DFT results

1. PtNi5 (P-6m2), +1.5% biaxial strain in the (0001) plane: HSEsol electronic density of states near the Fermi level (within about 0.2 eV) 0.374 states/eV per atom, spin polarisation near the Fermi level -32.47 %, maximum atom-resolved spin moment 1.290 μ_B
2. Ca2SSe (P4/mmm): r2SCAN D_calc 3.207 g/cm3, nearest-neighbor distance averaged over all atoms 2.914 Å, unit-cell edge length a 4.121 Å, unit-cell edge length c 5.828 Å, average Ca-site bond length (6 nearest neighbors) 2.914 Å
3. TiAsH (F-43m): HSE12 (remark: doubtful) calculated minimum direct energy gap 0.498 eV
4. monoclinic Ge2HfO8Zr (Cm), at a pressure of 20 GPa: LDA calculated bandgap 4.1 eV
5. orthorhombic C3SiW4 (Fmm2): PET-MAD-S 1.6 (machine-learned potential) polycrystalline transverse sound velocity 3.451 km/s, Debye temperature from elastic wave velocities 503.9 K
6. rutile SnO2 (P42/mnm), -2.4% biaxial strain in the (100) plane: PBEsol lowest zone-center optical phonon frequency (negative if imaginary) 110.1 cm⁻¹
7. Ta5NbN6 (I4/mmm): PET-OMAD-S (machine-learned potential) Debye temperature from elastic wave velocities 533.0 K
8. monoclinic MgNa2SnTe4 (P2/m): r2SCAN electronic density of states near the Fermi level (within about 0.2 eV) 0.288 states/eV per atom
9. hexagonal CCsFO3Sn (P-6m2): EV93 CBM effective mass 0.61 mₑ
10. hexagonal C2GeSiTa4 (P-6m2): r2SCAN ΔHf -0.6 eV per atom
11. RhCu (Amm2): PBEsol V/N 13 Å³ per atom
12. PtNi3O6 (R3): r2SCAN (remark: without LO-TO splitting) maximum zone-center phonon frequency (no LO-TO splitting) 631 cm⁻¹
13. Ti2Si (I4/mcm): vdW-DF3-opt1 ΔHf -0.7 eV per atom
14. trigonal Mo2Se2Te4W (P3m1): optB88-vdW calculated minimum direct energy gap 0.426 eV
15. tetragonal Ba3S6Ti2 (I4/mmm), (001)-plane biaxial strain: -0.5%: HSE06 calculated bandgap 0.0 eV
16. tetragonal Ir2NbRu (P4/mmm): PET-MAD-S 1.6 (machine-learned potential) bulk modulus B 264 GPa
17. K3AgAu2Cl6 (C2/m): r2SCAN CBM effective mass 0.67 mₑ
18. rhombohedral AlNTi2 (R-3m): r2SCAN+rVV10 in-plane ρλ product 14.93 10⁻¹⁶ Ω m², c-axis resistivity–mean free path product 14.83 10⁻¹⁶ Ω m², energy difference ΔE with respect to the P63/mmc phase 68.34 meV/atom
19. tetragonal MnRuSn4 (I422): MS2 total magnetic moment per atom 0.5 μ_B/atom
20. cubic Ir4ScY (F-43m): PET-MAD-S 1.6 (machine-learned potential) ΔHf -0.8 eV per atom
21. Cd2Be2S3Se (R3m), -0.5% uniaxial strain along [1-100]: PBEsol (remark: without LO-TO splitting) maximum zone-center phonon frequency (no LO-TO splitting) 611 cm⁻¹
22. tetragonal Al3IrNiPt (P4mm): PET-OMat-S (machine-learned potential) V/N 14 Å³ per atom
23. antiferroelectric NaCN (Pmmn): PBEsol V/N 16 Å³ per atom
24. trigonal GaInSTe (P-3m1), (0001)-plane biaxial strain: -1.5%: BEEF-vdW lowest zone-center optical phonon frequency (negative if imaginary) 18.86 cm⁻¹
25. hexagonal CoIrNb (P6_3/mmc), at a pressure of 4 GPa: HSE06 lowest zone-center optical phonon frequency (negative if imaginary) 127.3 cm⁻¹
26. TiAl3-type Pd3Ta: PET-OMAD-S (machine-learned potential) V/N 15 Å³ per atom; vs experiment: volume 15.01 Å³/atom (diffraction)
27. tetragonal LaO8V2Y (I-4m2), at a pressure of 9 GPa: HSE06 V/N 13 Å³ per atom
28. hexagonal BeBiLi (P6_3mc): PBEsol (remark: doubtful: two programs disagree under PBEsol) lattice thermal conductivity (κxx + κyy + κzz)/3 at 300 K 6.983 W/(m·K), lattice thermal conductivity κL along c at 300 K 9.550 W/(m·K), mean κ_lat of the monoisotopic crystal at T = 300 K 7.001 W/(m·K)
29. orthorhombic O6PbSnTi2 (Amm2), (001)-plane biaxial strain: +2.4%: r2SCAN low-frequency dielectric constant 49
30. orthorhombic Mg3O4Zn (Pmm2), at a pressure of 12 GPa: PET-OMat-S (machine-learned potential) V/N 11 Å³ per atom
31. tetragonal xenon(II) fluoride (I4/mmm), at a pressure of 6 GPa: r2SCAN+D3(BJ) lowest zone-center optical phonon frequency (negative if imaginary) 184.2 cm⁻¹
32. HfNb2N (P4/nmm): HSE06 lowest zone-center optical phonon frequency (negative if imaginary) 75.37 cm⁻¹